{"compound": "Ga6TeSe2S3", "space_group": "P3m1, #156", "system": "Zn(Ga) (site 3 of 6), 1 of 18 replaced", "method": "rev-vdW-DF2", "energy of substitution [eV]": 0.44}
{"compound": "Rb3NaRu2O8", "space_group": "P-3m1, #164", "method": "DD-r2SCANH", "computed largest energy gap near the Fermi level [eV]": 4.329, "computed gap between the highest occupied and lowest unoccupied levels [eV]": 4.329, "highest spin moment of any atom [μB]": 1.198}
{"compound": "GaAl5As5Sb", "space_group": "P3m1, #156", "method": "HSE06 hybrid DFT", "computed largest energy gap near the Fermi level [eV]": 0.998, "computed gap between the highest occupied and lowest unoccupied levels [eV]": 0.998}
{"compound": "Cu2SiS3 (010)", "space_group": "Fdd2, #43", "system": "slab thickness = 11.0 Å", "method": "HSE12s", "computed lowest direct bandgap [eV]": 2.562, "observed": "bulk Cu2SiS3 (Cc): band gap = 2.56 eV (powder)"}
{"compound": "MnPd9Au2", "space_group": "P4/mmm, #123", "system": "Pt(Au), 1 of 8 replaced", "method": "SCAN+rVV10", "remark": "doubtful: it includes the strain energy of another functional's geometry", "energy of substitution [eV]": 0.26}
{"compound": "NbW2Ta", "space_group": "Immm", "method": "PBEsol+DMFT", "largest lasting magnetic moment of any d shell in the paramagnetic regime [μB]": 0.065, "maximum short-time (τ = 0) d-shell moment [μB]": 1.706, "quasiparticle mass renormalization": 1.023}
{"compound": "Ni2Zn2Ge", "system": "(10-10)-cut slab, around 14 Å in thickness, indices relative to the ordered structure's axes", "method": "r2SCAN meta-GGA", "work function Φ [eV]": 4.42}
{"compound": "AlSCl", "space_group": "P3m1, #156", "system": "freestanding sheet, 1L", "method": "HSE06+D3", "computed band gap E_g [eV]": 4.78}
{"compound": "Ag2TlAsS4 (001)", "space_group": "I222, #23", "system": "slab thickness = 12.1 Å", "method": "HISS", "IP [eV]": 6.21}
{"compound": "Zr3Ta2AlC2", "space_group": "P3m1, #156", "system": "Cd(Al), 1 of 4 replaced", "method": "r2SCAN+SOC", "remark": "doubtful: it includes the strain energy of another functional's geometry", "energy of substitution [eV]": 0.95}
{"compound": "Nb3WMo2", "system": "(001)-cut slab, slab thickness ca. 14 Å, Miller indices {110} in the underlying cubic lattice, Ta substitution at the outermost Mo positions", "method": "HSE06 hybrid DFT", "electronic density of states near the Fermi level (within about 0.2 eV) [states/eV per atom]": 0.633}
{"compound": "CdCl2", "system": "V(Cd)[0] in a sheet, 36-atom supercell, Cl-rich conditions", "method": "r2SCAN meta-GGA", "defect formation energy [eV]": 2.59}
{"compound": "KLiPdCl6 (11-20)", "space_group": "P312, #149", "system": "slab thickness = 9.4 Å", "method": "optB88-vdW", "E_vac − E_CBM [eV]": 7.01}
{"compound": "Co2Ga2Ge", "space_group": "P-3m1, #164", "method": "MACE-MPA-0 (machine-learned potential)", "V/N [A^3/atom]": 13.7}
{"compound": "Ga9NAs8", "space_group": "P31m, #157", "system": "H(i)[0], 36-atom supercell, referenced to the pure elements", "method": "r2SCAN meta-GGA", "defect formation energy [eV]": 0.53}
{"compound": "W3RuIr2", "space_group": "P4/mmm, #123", "method": "PET-OMat-S (machine-learned potential)", "bulk modulus K [GPa]": 318}
{"compound": "Ca2Au3Ga4Al", "space_group": "P-4m2", "system": "neutral Ga vacancy (site 1 of 3), 30-atom cell", "method": "BEEF-vdW", "electronic density of states near the Fermi level (within about 0.4 eV) [states/eV per atom]": 0.420}
{"compound": "CaPt3Al2", "space_group": "P6/mmm, #191", "system": "Ca(i)[0], 36-atom supercell, referenced to the pure elements", "method": "HSE06 hybrid DFT", "remark": "doubtful: it includes the strain energy of another functional's geometry", "defect formation energy [eV]": 0.16}
{"compound": "GeSe", "space_group": "R-3m, #166", "system": "freestanding sheet, 4 monolayers", "method": "rVV10", "IP [eV]": 4.86, "observed": "GeSe (orthorhombic (GeS-type, Pnma)): ionisation energy = 5.47 eV (photoemission)"}
{"compound": "ScPtGa", "space_group": "Pnma, #62", "system": "Ta(Sc), 1 of 8 replaced", "method": "HSE06 hybrid DFT", "electronic density of states near the Fermi level (within about 0.4 eV) [states/eV per atom]": 0.348}
{"compound": "HfTi2VO8", "space_group": "Cm, #8", "method": "r2SCAN meta-GGA", "highest spin moment of any atom [μB]": 0.799}
{"compound": "In5S8", "space_group": "I-4m2", "system": "Cd substituting for In (4-fold site), 1 in 10", "method": "r2SCAN meta-GGA", "electronic density of states near the Fermi level (within about 0.4 eV) [states/eV per atom]": 0.818}
{"compound": "BeZnS2", "space_group": "Pna21, #33", "system": "V(Zn)[0], simulation box of 32 atoms", "method": "HISS", "computed largest energy gap near the Fermi level [eV]": 4.310, "computed gap between the highest occupied and lowest unoccupied levels [eV]": 0.206, "total spin moment m_s of the cell [μB]": 2, "highest spin moment of any atom [μB]": 0.403}
{"compound": "Al12Si (001)", "space_group": "Im-3, #204", "system": "slab thickness = 11.4 Å", "method": "HSE06 hybrid DFT", "remark": "doubtful: it includes the strain energy of another functional's geometry", "surface energy γ [J/m²]": 0.92}